DFT results

crystal  space group  case  method  remark  result  experiment
Ag2BaAs4  Fddd, orthorhombic  -  r2SCAN meta-GGA  -  enthalpy of formation -0.34 eV per atom  -
Pb2AgYS4  P2/m, monoclinic  -  DFT (PBEsol)  doubtful  me* 0.33 m₀  -
gallium niobate  I-4, tetragonal  -  DFT (PBEsol)  -  V/N 25.0 Å³ per atom  GaNbO4 (C2): volume 12.59 Å³/atom (diffraction)
Co2LuGdSi2  Imma, orthorhombic  -  DFT (PBEsol)  -  enthalpy of formation -0.80 eV per atom  -
AuPt2Mg3  P4/mmm, tetragonal  +1.5% biaxial strain in the (110) plane, other dimensions held  r2SCAN meta-GGA  -  mean nearest-neighbour (NN) spacing 2.758 Å; shortest bond length from Pt to its first coordination sphere 2.728 Å; maximum distance from Pt to its first-shell neighbors 3.049 Å  -
In3Hg2Ag3Te8  P-4, tetragonal  -  r2SCAN meta-GGA  -  wavenumber of the lowest-lying optical phonon at the Brillouin zone centre (negative if imaginary) 17.93 cm⁻¹  -
Ga2Cs2SeTe3  C2, monoclinic  -  PBE0+SOC  -  calculated Eg (direct) 2.679 eV  -
AlGa2ScO6  R-3, rhombohedral  -  MACE-MPA-0 (machine-learned potential)  without LO-TO splitting  highest-frequency Γ mode without LO–TO splitting 654 cm⁻¹  -
ZrIrCu  Cmcm  -  TM  -  electronic density of states near the Fermi level (within about 0.2 eV) 0.601 states/eV per atom  -
CdSiN2  I-42d, tetragonal  -2.4% biaxial strain in the (001) plane  optB88-vdW  -  V/N 11.9 Å³ per atom  -
Al2CuAgTe4  I-42m, tetragonal  -  HISS  -  elastic-constant Debye temperature TD 224.6 K  -
Cu4Si  Im-3m  -  PET-MAD-S 1.6 (machine-learned potential)  -  V/N 14.8 Å³ per atom  -